DFT results

When BaF2 (P4/nmm) is calculated with HISS, the calculated E$_{g}$^dir is 9.436 eV. Experiment gives BaF2 (fluorite, Fm-3m) a smallest direct gap of 11.0 eV (single crystal, Γ15-Γ1 interband transition, above exciton peak, reflection spectra).

When CoMo$_{2}$ (I4/mcm) is calculated with SevenNet-0 (machine-learned potential), the mean atomic volume is 14.2 Å³/atom.

We ran rev-vdW-DF2 on ordered GaTe$_{0.5}$S$_{0.5}$ (P3m1) (P3m1-type order, 33% pairs of dissimilar atoms) and found that its energy relative to the ordered P63mc structure is 0.647 meV atom⁻¹.

We ran GLLB-SC on carbon dioxide-III (ε_[100] = +1.2%, uniaxial) and found that its directional harmonic mean hole mass ⟨1/m$_{h}$*⟩⁻¹ is 3.641 mₑ.

We ran MACE-MPA-0+D3(BJ) (machine-learned potential) on Ti$_{2}$ZnSrN$_{4}$ (P4mm) (remark: without LO-TO splitting) and found that its highest optical phonon frequency at Γ is 793 1/cm.

We ran DFT-PBEsol on Hf2Mn4Al3 (P-3m1) and found that its formation energy per atom is -0.26 eV atom⁻¹.

When ScRbO$_{2}$ (R$\bar{3}$m) is calculated with DFT-PBEsol (remark: without LO-TO splitting), the highest optical phonon frequency at Γ is 513 1/cm.

When RbZn4As3 (P4/mmm) (on the lattice of KZn4As3) is calculated with DFT-HSE06, the calculated E$_{g}$^dir is 0.691 eV. When unstrained RbZn4As3 (P4/mmm) is measured, the band gap is 0.58 eV (polycrystal, Arrhenius fit of intrinsic resistivity above 595 K).

We ran DFT-PBEsol on ZrMnLi$_{2}$Se$_{4}$ (P2/m) (treated as non-magnetic) and found that its mean atomic volume is 18.1 Å³/atom.

We ran SevenNet-l3i5 (machine-learned potential) on Nb2TaMo6 (C2/m) and found that its lowest zone-centre optic mode frequency (negative when imaginary) is 102.4 1/cm.

We ran PET-OMat-S (machine-learned potential) on Co$_{7}$Mo$_{3}$W$_{2}$Nb (R3m) and found that its mean atomic volume is 12.9 Å³/atom.

When SnGaBa$_{2}$P (P2$_{1}$/m) is calculated with DFT-r2SCAN, the mean atomic volume is 35.0 Å³/atom.

When yttrium orthoferrite (R$\bar{3}$c) is calculated with DFT-r2SCAN, the mean atomic volume is 11.4 Å³/atom. Measurements on YFeO3 (Pnma) find a volume of 11.19 Å³/atom (diffraction).

When Au$_{3}$Co$_{2}$Ti$_{3}$ (P$\bar{6}$2m) (at 2 GPa) is calculated with DFT-r2SCAN, the mean atomic volume is 14.8 Å³/atom.

When orthorhombic MgCuO2 (Cmme) is calculated with RPA@r2SCAN, the formation energy per atom is -1.81 eV atom⁻¹.

When AlPd$_{5}$ (Pmmn) is calculated with DFT-r2SCAN, the formation energy per atom is -0.44 eV atom⁻¹.

When ZnSn$_{2}$Cd$_{2}$Se$_{5}$ (R3m) (at 3 GPa) is calculated with vdW-DF2, the mean atomic volume is 25.6 Å³/atom.

We ran DFT-PBEsol on Cu$_{2}$BaSiSe$_{4}$ (I222) and found that its calculated E$_{g}$^dir is 0.401 eV. Experimentally, Cu2BaSiSe4 (P3221) has a band gap of 2.62 eV (powder).

We ran r2SCAN+D3(BJ) on Ti4S5Te3 (P3m1) and found that its mean atomic volume is 22.3 Å³/atom.

When CoCrMn$_{3}$Ge$_{3}$ (P6$_{3}$22) is calculated with MACE-MPA-0 (machine-learned potential), the arithmetic mean of the Voigt and Reuss shear moduli is 55.41 GPa, the Young's modulus (Voigt–Reuss–Hill average) is 142.9 GPa, the stiffness matrix element C11 is 195.2 GPa, the stiffness matrix element C12 is 92.17 GPa, the stiffness matrix element C13 is 53.04 GPa and the stiffness matrix element C33 is 230.2 GPa.

We ran DFT-PBEsol on Li2PtH6 (Fm-3m) (-1% uniaxial strain along [110]) and found that its calculated E$_{g}$^dir is 4.227 eV.

When NbNaCs$_{2}$OF$_{5}$ (I4mm) is calculated with SevenNet-0 (machine-learned potential), the compression modulus is 37 GPa.

When GaZnTi$_{2}$ (P4/mmm) (ε$_{biax}$ = +2.4% in the (001) plane) is calculated with DFT-HSE06, the calculated bandgap energy is 0.00 eV.

When Pt$_{3}$Zr (I4/mmm) (using the ZrAl$_{3}$ cell parameters) is calculated with SevenNet-0 (machine-learned potential), the stiffness matrix element C44 is 21.03 GPa, the VRH Poisson's ratio is 0.404, the polycrystalline longitudinal elastic wave velocity v$_{l}$ is 3.709 km s⁻¹, the isotropic aggregate V$_{S}$ is 1.486 km s⁻¹ and the Debye temperature (elastic) is 192.3 K.

When Hg4ZnSeTe4 (I-4m2) (-2% biaxial strain in the (001) plane) is calculated with DFT-r2SCAN, the ε$_{⊥}$ (normal to the (001) plane) is 2.639 %.

We ran DFT-r2SCAN on IrRhGe4 (P4/mmm) (on the lattice of IrRhSn4) and found that its average nearest-neighbour interatomic distance is 2.736 Å and its ⟨d$_{NN}$⟩ (Ge site, 4-fold coordination) is 2.755 Å.

When GaTl$_{2}$Cs$_{3}$O$_{6}$ (C2/m) (ε$_{biax}$ = +1.5% in the (010) plane) is calculated with DFT-r2SCAN, the m$_{e}$* is 0.31 mₑ.

We ran DFT-PBEsol on strontium plumbate (Pm$\bar{3}$m) and found that its formation energy per atom is -1.70 eV atom⁻¹. When SrPbO3 (Pnma) is measured, the formation enthalpy is -949.4 kJ/mol (powder, 298.15 K, isoperibol solution calorimetry in 6M HCl).

We ran DFT-HSE06 on BiCoRh$_{2}$ (I4/mmm) (remark: doubtful: it relaxed to a cell whose proportions differ from the given one's by over 8%) and found that its mean atomic volume is 15.6 Å³/atom.

When AlMo$_{2}$Ni$_{3}$ (P4/mmm) is calculated with DFT-PBEsol, the lowest zone-centre optic mode frequency (negative when imaginary) is 110.2 1/cm.

When Ir$_{2}$Mo$_{5}$Ti (P$\bar{4}$m2) (ε_[100] = +4.5%, uniaxial) is calculated with DFT-r2SCAN, the c-axis lattice parameter is 4.897 Å, the theoretical density is 12.03 g/cm^3, the average nearest-neighbour interatomic distance is 2.548 Å, the minimum distance from Mo to its nearest neighbors is 2.434 Å, the longest Mo bond length in the first coordination shell is 3.141 Å and the mean transverse strain ε$_{trans}$ is -1.004 %.

We ran MACE-MPA-0 (machine-learned potential) on Sn$_{3}$Ag$_{3}$Cu$_{4}$ (P3m1) and found that its arithmetic mean of the Voigt and Reuss shear moduli is 7.34 GPa, its Young's modulus (Voigt–Reuss–Hill average) is 21.25 GPa, its stiffness matrix element C11 is 73.09 GPa, its stiffness matrix element C12 is 71.59 GPa, its stiffness matrix element C13 is 54.48 GPa and its stiffness matrix element C33 is 95.88 GPa.